Simulation summary

## CuBiSeO in #129
LDA results
mean atomic volume: 16.8 Å³ per atom

## InSnAu4 in #146, external pressure of 8 GPa
PET-MAD-S 1.6 (machine-learned potential) results
mean atomic volume: 18.7 Å³ per atom

## GaAg in #221
r2SCAN results
mean atomic volume: 17.4 Å³ per atom
experiment: volume 15.94 Å³/atom (diffraction)

## rock-salt BaS in #225
r2SCAN results
mean atomic volume: 33.6 Å³ per atom
experiment: volume 32.58 Å³/atom (diffraction)

## MgBaF2I2 in #8
RPBE results
mean atomic volume: 30.9 Å³ per atom

## AlGa4AsSb4 in #8
PET-MAD-S 1.6 (machine-learned potential) results
mean atomic volume: 27.7 Å³ per atom

## NaZn2Ge2 in I4/mmm, -2% uniaxial strain along [001]
PBE+D3(BJ) results
mean atomic volume: 18.8 Å³ per atom

## CuAu-ordered InGaP2 in P-4m2
PBE results
mean atomic volume: 23.8 Å³ per atom

## InSb2AlN4 in P-4m2
MACE-MPA-0 (machine-learned potential) results
mean atomic volume: 16.2 Å³ per atom

## Ge2Si2C in R3m, -3% biaxial strain in the (0001) plane
GFN1-xTB (tight binding) results
mean atomic volume: 17.7 Å³ per atom

## Li2Nb2O3Te3 in R3
PBEsol results
mean atomic volume: 18.2 Å³ per atom

## PbLi2GeS4 in #82, -3% isotropic strain within the (001) plane
PBEsol results
mean atomic volume: 23.2 Å³ per atom